When Hf₂Au₄Se₅S (Pm) is calculated with DFT-HSE06, the computed Eg^dir is 0.792 eV.
We ran DFT-HSE06 on SnCd₄O₅ (I4) (in the Cd₄ZnO₅ lattice) and found that its computed Eg^dir is 2.581 eV.
When Al₃Sr₃Si₂SbO₁₄ (P321) (biaxially strained by -0.75% in the (0001) plane) is calculated with rSCAN, the computed Eg^dir is 4.963 eV.
We ran DFT-r2SCAN on Al₃In₃S₂Te₄ (Cm) and found that its computed Eg^dir is 1.654 eV.
When ordered GeSe₀.₅S₁.₅ (Pmc2₁) is calculated with DFT-HSE06 (remark: doubtful), the computed Eg^dir is 1.098 eV.
We ran DFT-HSE06 on TaLaSn₂O₆ (R3̄) and found that its computed Eg^dir is 3.672 eV and its median energy of optical transitions is 7.558 eV.
When C16H8F2N2S2 (P21/c) is calculated with HSE06+D3(BJ), the computed Eg^dir is 0.933 eV and the orientationally averaged effective hole mass (harmonic average) is 1.186 m_0.
We ran DD-RSH-CAM on orthophosphoric acid (H₃PO₄) (Cm) (at 4 GPa) and found that its computed Eg^dir is 11.48 eV.
We ran DFT-HSE06 on SnBaK₂I₆ (R3) and found that its computed Eg^dir is 3.676 eV.
When AlNaS₂ (I4̄2d) (in the AgAlS₂ lattice) is calculated with DFT-r2SCAN, the computed Eg^dir is 4.528 eV.
When CdSiSbAs (I2₁2₁2₁) is calculated with PBE0, the computed Eg^dir is 1.391 eV.
We ran DFT-HSE06 on NaCs₂P (P6₃/mmc) (remark: doubtful: it relaxed to a cell whose proportions differ from the given one's by over 8%) and found that its computed Eg^dir is 0.676 eV and its orientationally averaged effective hole mass (harmonic average) is 2.901 m_0.
We ran DFT-HSE06 on Ag3PS4 (I-42m) and found that its computed Eg^dir is 2.524 eV. In the lab, Ag3PS4 (Pmn21) shows a band gap of 2.43 eV (powder, diffuse reflectance).
When LaFBr₂ (R3m) is calculated with DD-RSH-CAM, the computed Eg^dir is 6.463 eV.
When carbon diselenide (CSe₂) (Cmce) is calculated with HISS, the computed Eg^dir is 3.493 eV.
We ran HISS on C₂₂H₂F₁₀O₂S₃ (P1̄) and found that its computed Eg^dir is 2.753 eV.
When RhSrO₆Br (P312) (in the SrRhO₆I lattice) is calculated with DFT-HSE06 (remark: doubtful: two programs disagree under PBEsol), the computed Eg^dir is 2.652 eV.
We ran DFT-r2SCAN on ZrBiLaCaO₆ (R3) and found that its computed Eg^dir is 3.795 eV.
When C₅H₇N₃O₃ (P2₁/c) (at 4 GPa) is calculated with DD-RSH-CAM, the computed Eg^dir is 4.692 eV.
We ran rev-vdW-DF2 on SnBiPS₆ (R3) (biaxially strained by -1.5% in the (0001) plane) and found that its computed Eg^dir is 0.665 eV.
We ran optB88-vdW on BaAsTe₂F (C2/m) (in the BaSbTe₂F lattice) (remark: doubtful: the gap is so narrow that the bands may be crossed or inverted) and found that its computed Eg^dir is 0.180 eV.
When powellite (calcium molybdenum oxide) (biaxially strained by +1.6% in the (100) plane) is calculated with DFT (LDA), the computed Eg^dir is 3.427 eV. As measured, unstrained CaMoO4 (I41/a) has a band gap of 4.76 eV (single crystal, optical absorption edge).
We ran PBE0 on In4GaPAs4 (Imm2) and found that its computed Eg^dir is 1.108 eV.
When CaCd2S3 (C2/m) is calculated with HSE12, the computed Eg^dir is 3.061 eV, the orientationally averaged effective hole mass (harmonic average) is 0.483 m_0, the G_Hill is 34.61 GPa, the Young's modulus (Voigt–Reuss–Hill average) is 89.83 GPa, the ν_VRH is 0.298 and the polycrystalline P-wave velocity is 5.041 km s⁻¹.